According to SevenNet-l3i5 (machine-learned potential), SnGePbSiO8 (space group Imm2) has an average volume per atom of 11.1 Å3/atom.
According to DFT-PBE, Al₂NiTa (space group I4̄m2, tetragonal) (-1.5% uniaxial strain parallel to [001]) has an average volume per atom of 14.7 Å3/atom.
When unstrained BaClF (P4/nmm) is measured, the volume is 23.56 Å³/atom (diffraction). At the DFT-PBE level, matlockite-type BaClF (under biaxial strain of +2.4% in the (001) plane) shows an average volume per atom of 24.4 Å3/atom.
According to PET-MAD-S 1.6 (machine-learned potential), Si5GeN8 (space group Pm) (-1.2% uniaxial strain along [010]) has an average volume per atom of 10.6 Å3/atom.
At the DFT-PBEsol level, NiPtW₂ (space group Pmm2, orthorhombic) shows an average volume per atom of 14.1 Å3/atom.
According to DFT-PBEsol, ordered GaAs₀.₂Sb₀.₈ (space group R3m, rhombohedral) (under biaxial strain of +2% in the (101̄0) plane) has an average volume per atom of 28.1 Å3/atom.
At the DFT (LDA) level, ordered Cd₀.₈Zn₀.₂S₀.₆Te₀.₄ (space group I4mm, tetragonal) shows an average volume per atom of 21.8 Å3/atom.
At the DFT-PBE level, L12 Pd3Fe (space group Pm-3m) shows an average volume per atom of 14.7 Å3/atom.
According to PBE+D3(BJ), ordered NbW₀.₅Mo₀.₅S₄ (space group Cm, monoclinic) (under biaxial strain of -3.6% in the (100) plane) has an average volume per atom of 16.7 Å3/atom.
According to EAM (force field), CoAg (space group P-6m2) has an average volume per atom of 14.3 Å3/atom.
As measured, unstrained BN (F-43m) has a volume of 5.91 Å³/atom (diffraction). At the rev-vdW-DF2 level, BN (space group Fmm2) (+4.5% biaxial strain in the (010) plane) shows an average volume per atom of 9.9 Å3/atom.
According to DFT-r2SCAN, ordered In₀.₇₅Al₀.₂₅P₀.₈₇₅As₀.₁₂₅ (space group P3m1, trigonal) has an average volume per atom of 24.7 Å3/atom.
Experimentally, NaNbSe2 (P63/mmc) has a volume of 20.10 Å³/atom (diffraction). According to DFT-r2SCAN, NaNbSe₂ (space group P6₃/mmc, hexagonal) has an average volume per atom of 20.5 Å3/atom.
At the DFT-PBE level, Ga₉Ni₃Y₂ (space group Cmcm, orthorhombic) shows an average volume per atom of 16.2 Å3/atom.
At the DFT-PBEsol level, CuW (space group Cmme, orthorhombic) shows an average volume per atom of 13.9 Å3/atom.
At the DFT-PBE level, GeMnSb₂Se₄Te (space group Cm, monoclinic) shows an average volume per atom of 27.1 Å3/atom.
At the PBE+D3(BJ) level, anti-Ruddlesden–Popper Bi₂Ca₄O (-3% uniaxial strain parallel to [001]) shows an average volume per atom of 25.8 Å3/atom.
According to PBE+D3(BJ), AlB₂Sb₃ (space group P3m1, trigonal) has an average volume per atom of 19.5 Å3/atom.
At the DFT-PBEsol level, Pb₂SeSnTe₂ (space group P3̄m1, trigonal) (+1.2% uniaxial strain parallel to [112̄0]) shows an average volume per atom of 31.1 Å3/atom.
According to SevenNet-0 (machine-learned potential), SnTeO4 (space group Cmmm) (at 15 GPa) has an average volume per atom of 12.6 Å3/atom.
At the PET-OMat-S (machine-learned potential) level, N₄Si₂Zr (space group Pm, monoclinic) shows an average volume per atom of 12.4 Å3/atom.
At the PBE+U level, CaErMn₂O₅ (space group Pmc2₁, orthorhombic) shows an average volume per atom of 13.2 Å3/atom.
Experiment gives unstrained NiTiO3 (R-3) a volume of 10.08 Å³/atom (diffraction). At the PET-OMat-S (machine-learned potential) level, NiTiO3 (space group R3c) (-2% biaxial strain in the (0001) plane) shows an average volume per atom of 10.2 Å3/atom.
At the DFT-PBEsol level, Cs4HfZrI12 (space group R-3m) shows an average volume per atom of 42.6 Å3/atom.